At the CHGNet 0.3.0 (machine-learned potential) level, CoPtNi3Al5 in I4mm, no. 107 ((001) plane strained biaxially by -3%) shows an energy relative to the unstrained cell of 6.715 meV/atom and a mean in-plane stress, positive in tension of -2.722 GPa.

According to DFT (PBEsol), CsInBiH in P3m1, no. 156 (biaxially strained by +2% in the (0001) plane, cell otherwise fixed) has an energy relative to the unstrained cell of 4.547 meV/atom and a mean in-plane stress, positive in tension of 1.237 GPa.

At the MACE-MPA-0 (machine-learned potential) level, Ti5Al11 in P4mm, no. 99 (+3.6% [110] uniaxial strain, lateral dimensions fixed) shows an energy relative to the unstrained cell of 13.79 meV/atom and a uniaxial stress, positive in tension of 7.278 GPa.

According to MACE-MPA-0 (machine-learned potential), rutile (TiO2) has a volume of 10.7 Å³/atom. In experiments on it, the volume is 10.39 Å³/atom (300 K, diffraction).